Simulation summary

Compound  Symmetry  System  Theory  Remark  Result  measured
Fr2K4I4BrCl  Cm  -  PBEsol  -  shear modulus (Hill average) 5.78 GPa; Young's modulus (Hill average) 14.88 GPa; highest zone-centre vibration of the computed cell 136.4 cm⁻¹; energy of mixing from FrK2I2Br and FrK2I2Cl in the Cm structure 0.730 meV/atom; Poisson's ratio (Hill average) 0.286; longitudinal speed of sound in a polycrystal 2.239 km/s  -
tetragonal SrGeSSe  P4/mmm  -  WC  -  shear modulus (Hill average) 31.16 GPa; Young's modulus (Hill average) 79.14 GPa; elastic constant C11 97.09 GPa; elastic constant C12 49.84 GPa; elastic constant C13 17.54 GPa  -
cubic BaSrAuBi  F4̄3m  -  TM  -  mean electron mass 0.13 m_e  -
monoclinic Ag₄InGa₃Sb₄  Pm  -  PBEsol  -  mean distance from the Ga site to its 15 nearest neighbours 3.305 Å  -
trigonal InAl₅As₃Sb₃  P3m1  -0.5% equibiaxial strain in (112̄0)  SCAN  -  computed smallest direct gap 0.684 eV  -
monoclinic NaHTe  C2  -  HSE06+BSE  -  binding energy of the lowest direct exciton 0.997 eV; energy of the lowest bright exciton 2.422 eV  -
monoclinic PdSe₂  P2₁/c  +2% equibiaxial strain in (001)  rVV10  -  lowest optical phonon at the zone centre (negative if imaginary) 60.09 cm⁻¹  -
monoclinic Cd₂AgInS₄  Cm  -  LDA  doubtful: it includes the strain energy of another functional's geometry  energy of formation -0.55 eV/atom  -
hexagonal TiNiCuAl  P6̄m2  -  EAM (force field)  without LO-TO splitting  top optical phonon 296 cm-1  -
tetragonal CdZnGeSe₄  I4̄  -  rSCAN  -  computed band gap 1.29 eV  -
monoclinic TiAg₂In  P2/m  constrained to the ZrAg₂In lattice  r2SCAN  doubtful  density of states within about 0.2 eV of the Fermi level 0.652 states/eV per atom; mean Fermi velocity 3.693 10⁵ m/s; Drude plasma energy (mean over directions) 3.866 eV; resistivity times mean free path, ρλ (mean over directions) 15.78 10⁻¹⁶ Ω m²  -
trigonal MgZn₂P₂  P3̄m1  -  HSE06  without LO-TO splitting  top optical phonon 297 cm-1  -
tetragonal PdNi₂Al  P4/mmm  uniaxial strain ε = -1.5% along [001]  r2SCAN  without LO-TO splitting  top optical phonon 306 cm-1  -
tetragonal BeSe  P4/nmm  -  HISS  -  computed smallest direct gap 3.941 eV  BeSe (zincblende, F-43m): smallest direct gap = 5.5 eV (direct gap at zone centre)
21R-SiC  -  uniaxial strain ε = +3.6% along [11̄00]  r2SCAN  -  lattice constant a 3.158 Å; lattice constant c 52.72 Å; density 3.138 g/cm³; mean distance to the nearest neighbour 1.891 Å; shortest distance from Si to its first shell of neighbours 1.889 Å; longest distance from Si to its first shell of neighbours 1.930 Å  unstrained SiC (21R, R3m): a = 3.08, c = 52.89 Å; unstrained SiC (phase not stated): density = 3.16 g/cm³ (ceramic, 293 K, sintered)
trigonal InAl₃P₃Sb  P3m1  constrained to the GaAl₃P₃Sb lattice  PBEsol  -  computed smallest direct gap 0.394 eV  -
BaMg2O3  Immm  -2.25% biaxial strain in the (010) plane  PBEsol  -  lattice constant a 3.489 Å; lattice constant b 4.253 Å; lattice constant c 10.37 Å; density 5.052 g/cm³; mean distance to the nearest neighbour 2.116 Å; shortest distance from Mg to its first shell of neighbours 1.972 Å  -
orthorhombic IrAgIn₂  Pmmm  constrained to the IrRhIn₂ lattice  HSE06  -  computed band gap 0.00 eV  -
LuCu4Ga  Cmmm  -  LDA  -  energy of formation -0.29 eV/atom  -
monoclinic AlCo₃Pt₂  P2/m  constrained to the FeCo₃Pt₂ lattice  PBEsol+DMFT  -  largest lasting moment of a d shell in the paramagnet 0.617 μB; largest instantaneous moment of a d shell 1.541 μB; mass enhancement of the quasiparticles 1.791  -
monoclinic Y₃Sb₂Se  C2/m  -  OFR2  -  computed band gap 0.00 eV  -
orthorhombic WRuIrRh  Pmmm  -  r2SCAN  -  electron-phonon coupling constant λ 0.302; electrons' mean free path at 300 K 12.91 nm  -
trigonal Hf₂SnS₄Se₂  P3̄m1  +1.8% [0001]/[11̄00] shear strain  HSE06+D3  -  computed band gap 1.23 eV  -
CrB-type VB  Cmcm  -2.4% uniaxial strain along [010], other dimensions held  HSE06  -  lowest optical phonon at the zone centre (negative if imaginary) 262.6 cm⁻¹  -
rhombohedral SrSe  R3m  -  AM05  -  volume 30.4 Å³/atom  SrSe (Fm-3m): volume = 30.23 Å³/atom (diffraction)
tetragonal Co₂B  I4/mcm  +1.6% equibiaxial strain in (001)  HSE06  -  net moment 1.02 μB/atom  unstrained Co2B (I4/mcm): saturation moment per atom = 0.507 μB (printed per 3d atom)
MgCdZn2SeS3  Cm  -  PBEsol  -  mean electron mass 0.16 m_e  -
GaAl2As3  C2221  -  LDA  -  mean electron mass 0.08 m_e  -
GaAl3AsSb3  Amm2  -  PBEsol  -  volume 27.5 Å³/atom  -
rhombohedral HfPd₂Te₆  R3̄  -  PET-OMAD-S (machine-learned potential)  -  volume 25.9 Å³/atom  -
tetragonal InPS₄  I4̄  uniaxial strain ε = +1% along [001]  HSE06  -  computed smallest direct gap 3.651 eV  unstrained InPS4 (I-4): band gap = 3.44 eV
tetragonal Sr₃Sc₂O₅Te  P4/mmm  -  M11-L  -  computed band gap 2.67 eV  -